compound, space group, system, experiment, method, remark, result
Ti3SiC, Pm-3m, -, -, HSE, -, Poisson's ratio (Hill) 0.478; longitudinal acoustic velocity (polycrystalline average) 6.578 km/s; polycrystalline shear wave velocity 1.360 km/s; Debye temperature from elastic constants 193.5 K
4H-ZnS, -, at p = 2.5 GPa, "ZnS (4-layer polytype, P63mc) at ambient pressure: volume 19.81 Å³/atom (diffraction)", optPBE-vdW, -, volume per atom 19.8 A^3/atom
Ag₂GeS₃, "Cc, no. 9", "+1% biaxial strain parallel to (010), zero out-of-plane strain", -, r²SCAN, without LO-TO splitting, highest-frequency Γ mode without LO–TO splitting 407 1/cm
InGaNSb, "Pm, no. 6", -, -, GGA-PBEsol, doubtful, DOS within ~0.2 eV of EF 0.193 states/eV per atom
Mg₄AuTl, "I422, no. 97", -, -, PET-OMat-S (machine-learned potential), -, bulk modulus 45 GPa
GaAlSSe2, Cc, -, -, HSE, -, theoretical band-gap energy 3.24 eV
ScNi₄Sb, "F4̄3m, no. 216", -, -, GGA-PBEsol, -, volume per atom 13.2 A^3/atom
CaZn₂As₂, "P3̄m1, no. 164", -, "density 5.06 g/cm³ (CaAl2Si2 type, X-ray density, X-ray diffraction), a = 4.162, c = 7.01 Å (diffraction)", GGA-PBEsol, -, crystal density 5.228 g/cm^3; mean NN distance 2.598 Å; unit cell dimension a 4.125 Å; lattice parameter c 6.912 Å; mean distance d_avg of the 7 nearest atoms from the Zn site 2.724 Å
P, "P2/m, no. 10", -, "P (Cmce): volume 19.03 Å³/atom (293 K, diffraction)", rVV10, -, volume per atom 20.8 A^3/atom
HfPt₂Se₃Te₃, "P3m1, no. 156", -, -, HSE12+SOC, -, DOS within ~0.2 eV of EF 0.101 states/eV per atom
CaRu₂P₂, "I4/mmm, no. 139", -, -, HISS, -, theoretical band-gap energy 0.00 eV
Zn₂HgSe₂Te, "Cm, no. 8", +1.5% [100]/[010] shear strain, -, Stillinger-Weber (force field), -, lowest q = 0 optical phonon frequency ν_opt (minus sign if imaginary) 45.42 1/cm
NbPt2, I4/mmm, -, -, optB86b-vdW, -, formation enthalpy -0.69 eV/atom
LiRhSe2, R-3m, -, -, LDA, -, volume per atom 17.4 A^3/atom
ordered In₀.₂Ga₀.₈As₀.₄Sb₀.₆, "R3m, no. 160", "+1.5% uniaxial deformation along [0001], cell otherwise fixed", -, GGA-PBEsol, -, lowest q = 0 optical phonon frequency ν_opt (minus sign if imaginary) 32.49 1/cm
NaAlSnTe₂Se₂, "C2, no. 5", -, -, SCAN, -, mixing enthalpy with respect to I4̄ NaAlSnSe₄ and I4̄ NaAlSnTe₄ -0.994 meV/atom